Simulation summary

[PBEsol] ordered Ga0.25Al0.75N in Cm: volume = 10.7 Å³ per atom
[r2SCAN] KF2 in I4/mmm: lowest optical phonon at the zone centre (negative if imaginary) = -82.93 cm⁻¹
[HSE06] ordered Au2Sn0.5Si0.5Bi2 in Pm, biaxial ε_∥ = +0.75%, (001) plane: volume = 26.3 Å³ per atom
[r2SCAN+D4] NaSr2O6I in R-3 (remark: without LO-TO splitting): highest zone-center phonon frequency = 739 cm⁻¹ [measured: NaSr2O6I (P21/c): highest zone-centre phonon 725 cm⁻¹ (powder, Raman spectroscopy)]
[RPA@r2SCAN] V4WOs in Cmmm: formation energy = -0.27 eV per atom
[r2SCAN] Li2IrIn in F-43m: lattice constant a = 6.264 Å, density = 8.672 g/cm³, mean distance to the nearest neighbour = 2.712 Å
[SevenNet-0 (machine-learned potential)] ZnHOF in R3m, space group Cm before optimization: energy relative to the R3m structure = 0.00 meV/atom
[PBE0@PBE] NaLiS in P4/nmm: computed band gap = 4.92 eV
[HISS+SOC] CdSn2Se2Te in P3m1: volume = 28.5 Å³ per atom
[PBEsol] ordered Si0.5Ge0.125Sn0.375 in P2: density of states within about 0.2 eV of the Fermi level = 0.040 states/eV per atom, shear modulus (Hill average) = 38.30 GPa, Young's modulus (Hill average) = 96.01 GPa, Poisson's ratio (Hill average) = 0.253, Vickers hardness (empirical estimate) = 5.783 GPa, longitudinal speed of sound in a polycrystal = 5.111 km/s
[BEEF-vdW] ZrMoSe3Te in P3m1, +4.5% shear strain between [1-100] and [0001]: density of states within about 0.2 eV of the Fermi level = 0.338 states/eV per atom, energy relative to the unstrained cell = 0.591 meV/atom, shear stress = 0.167 GPa
[HSE06] WV2 in Fd-3m: density of states within about 0.2 eV of the Fermi level = 0.386 states/eV per atom, shear modulus (Hill average) = 104.2 GPa, Young's modulus (Hill average) = 276.1 GPa, elastic constant C11 = 407.5 GPa, elastic constant C12 = 189.5 GPa, elastic constant C44 = 101.2 GPa
[r2SCAN] Au2NaAg5 in Cmmm: density of states within about 0.4 eV of the Fermi level = 0.254 states/eV per atom, shear modulus (Hill average) = 27.72 GPa, Young's modulus (Hill average) = 75.58 GPa, highest zone-centre vibration of the computed cell = 225.7 cm⁻¹, Poisson's ratio (Hill average) = 0.363, longitudinal speed of sound in a polycrystal = 3.391 km/s
[r2SCAN] RbO2Cl in Cmcm, biaxial ε_∥ = +1%, (001) plane (remark: without LO-TO splitting): highest zone-center phonon frequency = 828 cm⁻¹
[HISS] PbSiP2 in I-42d, lattice fixed to that of CdSiP2: density of states within about 0.2 eV of the Fermi level = 0.184 states/eV per atom
[PET-MAD-S 1.6 (machine-learned potential)] Zr3N2 in R-3m, [1-100] axis strained by +2.4%, remaining dimensions unchanged: energy relative to the unstrained cell = 7.381 meV/atom, uniaxial stress, positive in tension = 6.540 GPa
[LDA] GaAl2N3 in P-3m1, [11-20] axis strained uniaxially by -1%: volume = 8.4 Å³ per atom
[r2SCAN+rVV10] SnVS3Se in P3m1 (remark: without LO-TO splitting): highest zone-center phonon frequency = 355 cm⁻¹
[optB88-vdW] TeI3 in Cm, lattice fixed to that of TeBr3: lowest optical phonon at the zone centre (negative if imaginary) = 35.18 cm⁻¹
[MACE-MPA-0+D3(BJ) (machine-learned potential)] SrTeSO6 in R3: formation energy = -1.56 eV per atom
[PET-OMat-S (machine-learned potential)] CuInBi in P6_3mc: volume = 24.8 Å³ per atom
[PBEsol] calcium pyrotantalate (Ca2Ta2O7) in Fd-3m, external pressure of 7.5 GPa: volume = 12.3 Å³ per atom [measured: Ca2Ta2O7 (Fd-3m) at ambient pressure: volume 12.67 Å³/atom (diffraction)]
[MACE-MPA-0 (machine-learned potential)] WTi3C4 in Pmm2: bulk modulus = 282 GPa
[PBEsol] Zr3Ti3CuSe2 in P-62m: elastic constant C33 = 213.1 GPa, elastic constant C44 = 89.59 GPa, Poisson's ratio (Hill average) = 0.273, longitudinal speed of sound in a polycrystal = 5.918 km/s, transverse speed of sound in a polycrystal = 3.308 km/s, elastic Debye temperature = 426.3 K
[r2SCAN] NbW3Ti2C3 in P3m1: density of states within about 0.2 eV of the Fermi level = 0.419 states/eV per atom
[MGGAC] MgZn2Se3 in Imm2: computed smallest direct gap = 3.132 eV
[r2SCAN] BaNiSn3 in I4mm, +2% biaxial strain in the (001) plane: density of states within about 0.2 eV of the Fermi level = 0.399 states/eV per atom, energy relative to the unstrained cell = 7.530 meV/atom, mean in-plane stress, positive in tension = 2.135 GPa
[HSE06+BSE] ordered CaSi1.5Ge0.5O5 in P-1: binding energy of the lowest direct exciton = 0.888 eV, refractive index at 589 nm with excitons = 1.850
[PBEsol] Mg2PbS3 in P-3m1: bulk modulus = 71 GPa
[PBEsol] La3ScS4 in Pm-3m: computed band gap = 0.00 eV
[PBEsol+D3(BJ)] cadmium tin diphosphide chalcopyrite (remark: doubtful: it includes the strain energy of another functional's geometry): formation energy = -0.03 eV per atom [measured: formation enthalpy -89.8 kJ/mol]
[HSE06] Na2CdSiSe2Te2 in C2: computed band gap = 1.91 eV